Calculated properties

Y₂Pd₃CuGa₄ (space group P4̄m2, #115) by r2SCAN meta-GGA → lattice constant a 4.115 Å, lattice constant c 10.65 Å
Fr2MgF4 (space group I4/mmm) by HSE06 hybrid DFT → lattice constant a 4.255 Å, lattice constant c 15.50 Å, density 6.465 g/cm³, mean distance to the nearest neighbour 2.311 Å, shortest distance between two atoms 1.958 Å
CdZnS₂ (space group Cm, #8), Bi at the Cd position (Bi_Cd) (site 1 of 2), on 1 of 8 sublattice sites by r2SCAN meta-GGA → lattice constant a 13.26 Å, lattice constant b 3.925 Å, lattice constant c 7.054 Å, mean distance from the doped site to its 4 nearest neighbours 2.797 Å, change in volume per atom 1.647 %
ZrTiPd₂Cu₂In₂ (space group P4̄m2, #115), Hf at the Zr position (Hf_Zr), on 1 of 4 sublattice sites by r2SCAN meta-GGA → lattice constant a 4.513 Å, lattice constant c 6.435 Å, mean distance from the doped site to its 14 nearest neighbours 2.971 Å, change in volume per atom -0.213 %
FrHO (space group Cmc2₁, #36) by HSE06 hybrid DFT → lattice constant a 4.501 Å, lattice constant b 12.11 Å, lattice constant c 4.625 Å
cubic YSn₃ by r2SCAN meta-GGA → lattice constant a 4.697 Å, density 7.132 g/cm³, mean distance to the nearest neighbour 3.321 Å, shortest distance between two atoms 3.321 Å; vs observed: a = 4.667 Å (experimental value quoted from Kawashima et al.)
CoPt₂Al (space group P4/mmm, #123), Cd at the Al position (Cd_Al), on 1 of 8 sublattice sites by r2SCAN meta-GGA → lattice constant a 3.962 Å, lattice constant c 3.582 Å, mean distance from the doped site to its 12 nearest neighbours 2.767 Å, change in volume per atom 1.655 %
Hf3NbCN2 (space group I4mm) by r2SCAN meta-GGA → lattice constant a 4.512 Å, lattice constant c 9.095 Å
Na₅MoNO₄ (space group Cmcm, #63) by r2SCAN meta-GGA → lattice constant a 9.765 Å, lattice constant b 5.772 Å, lattice constant c 10.65 Å
ThTa₂O₇ (space group C2/m, #12), N at the O position (N_O) (site 1 of 7), on 1 of 28 sublattice sites by r2SCAN meta-GGA → lattice constant a 15.52 Å, lattice constant b 3.907 Å, lattice constant c 8.354 Å, mean distance from the doped site to its 2 nearest neighbours 2.013 Å, change in volume per atom 0.739 %
Nb₆CN₂, (101̄0)-oriented slab, ca. 9 Å thick, in the ordered crystal's own setting by DFT (PBEsol) → lattice constant a 4.944 Å, lattice constant b 5.303 Å, mean distance to the nearest neighbour 2.095 Å, height between the outermost atoms 7.629 Å
Ti₂NbRu₆Al₃ (space group P3̄m1, #164), Ta at the Nb position (Ta_Nb), on 1 of 4 sublattice sites by r2SCAN meta-GGA → lattice constant a 4.304 Å, lattice constant c 10.54 Å, mean distance from the doped site to its 8 nearest neighbours 2.640 Å, change in volume per atom -0.009 %
TiW₂Mn (space group F4̄3m, #216) by DFT (PBEsol) → lattice constant a 6.109 Å, density 13.71 g/cm³, mean distance to the nearest neighbour 2.645 Å, shortest distance between two atoms 2.645 Å
Ta₄Mo₃ (space group R3m, #160), Nb at the Mo position (Nb_Mo) (next to 1 Mo and 7 Ta), on 1 of 12 sublattice sites by r2SCAN meta-GGA → lattice constant a 4.586 Å, lattice constant c 19.53 Å, mean distance from the doped site to its 8 nearest neighbours 2.818 Å, change in volume per atom 0.580 %
LaAg₂Al₂ (space group I4/mmm, #139), Pb at the Ag position (Pb_Ag), on 1 of 10 sublattice sites by r2SCAN meta-GGA → lattice constant a 4.514 Å, lattice constant c 10.72 Å, mean distance from the doped site to its 4 nearest neighbours 2.805 Å, change in volume per atom 1.516 %
Co₂Al₅ (space group P6₃/mmc, #194) by r2SCAN meta-GGA → lattice constant a 7.613 Å, lattice constant c 7.519 Å; vs observed: a = 7.68 Å (hP28)